DFT results

## VAl3C3 in R3m, no. 160, double counting: fixed, bands: r2scan, kelvin: 600
r²SCAN+DMFT at 600 K with a fixed double counting, paramagnetic results
calculated paramagnetic-phase band gap from dynamical mean-field theory: 0.0 eV
largest long-lived local moment of the paramagnet along a single axis from dynamical mean-field theory: 1.02 μB
largest instantaneous local magnetic moment along one axis from DMFT: 1.95 μB

## cobalt(II) telluride in P63/mmc, no. 194, double counting: fixed, kelvin: 600
PBEsol+DMFT at 600 K with a fixed double counting, paramagnetic results
calculated paramagnetic-phase band gap from dynamical mean-field theory: 0.0 eV
DFT+DMFT mass enhancement factor: 2.30
DMFT electronic specific heat coefficient per formula unit: 10.0 mJ/(mol K²)
largest long-lived local moment of the paramagnet along a single axis from dynamical mean-field theory: 0.70 μB
largest instantaneous local magnetic moment along one axis from DMFT: 1.51 μB

## Mn3Al2Si4 in Cmcm, no. 63, double counting: fixed, bands: pbesol, kelvin: 600
PBEsol+DMFT at 600 K with a fixed double counting, paramagnetic results
calculated paramagnetic-phase band gap from dynamical mean-field theory: 0.0 eV
DFT+DMFT mass enhancement factor: 1.72
DMFT electronic specific heat coefficient per formula unit: 18.1 mJ/(mol K²)
largest long-lived local moment of the paramagnet along a single axis from dynamical mean-field theory: 0.43 μB
largest instantaneous local magnetic moment along one axis from DMFT: 1.90 μB

## orthorhombic lanthanum titanium trioxide, u: 7.0, double counting: following, bands: pbesol, kelvin: 600
PBEsol+DMFT at 600 K with U = 7 eV, paramagnetic results
calculated paramagnetic-phase band gap from dynamical mean-field theory: 0.4 eV
largest long-lived local moment of the paramagnet along a single axis from dynamical mean-field theory: 0.91 μB
largest instantaneous local magnetic moment along one axis from DMFT: 1.30 μB
measured: LaTiO3 (orthorhombic perovskite, Pnma): band gap = 0.2 eV (Mott gap)

## SrNi5Si3 in Cmcm, no. 63, double counting: fixed, bands: pbesol, kelvin: 600
PBEsol+DMFT at 600 K with a fixed double counting, paramagnetic results
calculated paramagnetic-phase band gap from dynamical mean-field theory: 0.0 eV
DFT+DMFT mass enhancement factor: 1.20
DMFT electronic specific heat coefficient per formula unit: 11.4 mJ/(mol K²)
largest long-lived local moment of the paramagnet along a single axis from dynamical mean-field theory: 0.04 μB
largest instantaneous local magnetic moment along one axis from DMFT: 0.98 μB

## Co4Pd5 in I4/mmm, no. 139, j: 0.44, double counting: fixed, bands: r2scan, kelvin: 600
r²SCAN+DMFT at 600 K with J = 0.44 eV and a fixed double counting, paramagnetic results
calculated paramagnetic-phase band gap from dynamical mean-field theory: 0.0 eV
largest long-lived local moment of the paramagnet along a single axis from dynamical mean-field theory: 1.00 μB
largest instantaneous local magnetic moment along one axis from DMFT: 1.60 μB

## FePd2 in Pnma, no. 62, double counting: fixed, bands: pbesol, kelvin: 600
PBEsol+DMFT at 600 K with a fixed double counting, paramagnetic results
calculated paramagnetic-phase band gap from dynamical mean-field theory: 0.0 eV
largest long-lived local moment of the paramagnet along a single axis from dynamical mean-field theory: 2.91 μB
largest instantaneous local magnetic moment along one axis from DMFT: 3.04 μB

## VMn3Al2 in P-3m1, double counting: fixed, bands: r2scan, kelvin: 600
r²SCAN+DMFT at 600 K with a fixed double counting, paramagnetic results
calculated paramagnetic-phase band gap from dynamical mean-field theory: 0.0 eV
largest long-lived local moment of the paramagnet along a single axis from dynamical mean-field theory: 2.10 μB
largest instantaneous local magnetic moment along one axis from DMFT: 2.67 μB

## Fe5AlH4 in P-3m1, no. 164, double counting: fixed, bands: r2scan, kelvin: 600
r²SCAN+DMFT at 600 K with a fixed double counting, paramagnetic results
calculated paramagnetic-phase band gap from dynamical mean-field theory: 0.0 eV
largest long-lived local moment of the paramagnet along a single axis from dynamical mean-field theory: 1.23 μB
largest instantaneous local magnetic moment along one axis from DMFT: 2.08 μB

## CuAl2-type iron digermanide, double counting: fixed, bands: pbesol, kelvin: 600
PBEsol+DMFT at 600 K with a fixed double counting, paramagnetic results
calculated paramagnetic-phase band gap from dynamical mean-field theory: 0.0 eV
DFT+DMFT mass enhancement factor: 2.60
DMFT electronic specific heat coefficient per formula unit: 32.7 mJ/(mol K²)
largest long-lived local moment of the paramagnet along a single axis from dynamical mean-field theory: 0.90 μB
largest instantaneous local magnetic moment along one axis from DMFT: 1.90 μB
measured: FeGe2 (I4/mcm): band gap = 0 eV (metallic, no gap)

## TiNb2Mn4Al in P4/mmm, double counting: fixed, bands: pbesol, kelvin: 600
PBEsol+DMFT at 600 K with a fixed double counting, paramagnetic results
calculated paramagnetic-phase band gap from dynamical mean-field theory: 0.0 eV
DFT+DMFT mass enhancement factor: 1.96
DMFT electronic specific heat coefficient per formula unit: 58.8 mJ/(mol K²)
largest long-lived local moment of the paramagnet along a single axis from dynamical mean-field theory: 0.97 μB
largest instantaneous local magnetic moment along one axis from DMFT: 2.21 μB

## Lu6Co19Ru4 in F-43m, no. 216, double counting: fixed, kelvin: 600
PBEsol+DMFT at 600 K with a fixed double counting, paramagnetic results
calculated paramagnetic-phase band gap from dynamical mean-field theory: 0.0 eV
DFT+DMFT mass enhancement factor: 1.90
DMFT electronic specific heat coefficient per formula unit: 337.6 mJ/(mol K²)
largest long-lived local moment of the paramagnet along a single axis from dynamical mean-field theory: 0.90 μB
largest instantaneous local magnetic moment along one axis from DMFT: 1.68 μB

## PdTe5 in P2/m, no. 10
PBEsol+DMFT at 600 K with a fixed double counting, paramagnetic results
calculated paramagnetic-phase band gap from dynamical mean-field theory: 0.0 eV
DFT+DMFT mass enhancement factor: 1.01
DMFT electronic specific heat coefficient per formula unit: 5.9 mJ/(mol K²)
largest instantaneous local magnetic moment along one axis from DMFT: 0.80 μB
largest long-lived local moment of the paramagnet along a single axis from dynamical mean-field theory: 0.02 μB

## VMnFeGa in F-43m, no. 216, double counting: fixed, kelvin: 600
PBEsol+DMFT at 600 K with a fixed double counting, paramagnetic results
calculated paramagnetic-phase band gap from dynamical mean-field theory: 0.0 eV
DFT+DMFT mass enhancement factor: 2.10
DMFT electronic specific heat coefficient per formula unit: 31.2 mJ/(mol K²)
largest long-lived local moment of the paramagnet along a single axis from dynamical mean-field theory: 1.30 μB
largest instantaneous local magnetic moment along one axis from DMFT: 2.39 μB